SnPtSeS3, 2D slab / r2SCAN (remark: doubtful) / ionization energy 6.20 eV
CdZnTe2 [P3m1], (11-20) surface, 9.0 Å film / PBE / ionization energy 5.41 eV
zinc-blende GaP [F-43m], (110) surface, 9.7 Å film / LDA / ionization energy 5.42 eV; vs measured: ionisation energy = 6.01 eV ((110) face)
α-quartz silica [P3221, No. 154], (0001) surface, film 9.1 angstroms in thickness / PBEsol / ionization energy 8.38 eV; vs measured: SiO2 (amorphous): ionisation energy = 9.4 eV
rhombohedral ordered Zn0.5Hg0.5Te [R3m, No. 160], (11-20) surface, film 6.8 angstroms in thickness / PBEsol+D3(BJ) / ionization energy 5.14 eV
gallium germanium telluride, 2D slab / r2SCAN / ionization energy 5.18 eV
ordered InTe0.5Se0.5, 2D slab / WC (remark: doubtful) / ionization energy 5.37 eV
tetragonal ordered InP0.2As0.8 [I-4m2, No. 119], (100) surface, film 6.5 angstroms in thickness / r2SCAN / ionization energy 5.17 eV
In4AlP2As3 [C2], (100) surface, 14.0 Å film / PBE / ionization energy 4.27 eV
α-NaFeO2-type potassium bismuth sulfide, (11-20) surface, film 8.2 angstroms in thickness / RPBE / ionization energy 4.26 eV
rhombohedral CdZnSeTe [R3m, No. 160], (11-20) surface, film 10.5 angstroms in thickness / LDA / ionization energy 5.43 eV
monoclinic silicon disulfide [P21/c, No. 14], 2D slab, 2 ML / HSE06@PBE / ionization energy 7.17 eV
rutile MgF2 [P42/mnm], (100) surface, 4.7 Å film / HSE06@PBE / ionization energy 11.28 eV
trigonal indium(III) sulfide [P-3m1, No. 164], 2D slab, 3 ML / vdW-DF-cx / ionization energy 6.73 eV
BN, (110) film, about 9 Å thick / LDA / ionization energy 6.82 eV
monoclinic Al6As4SbP [Cm, No. 8], (010) surface, film 6.1 angstroms in thickness / PBE / ionization energy 5.11 eV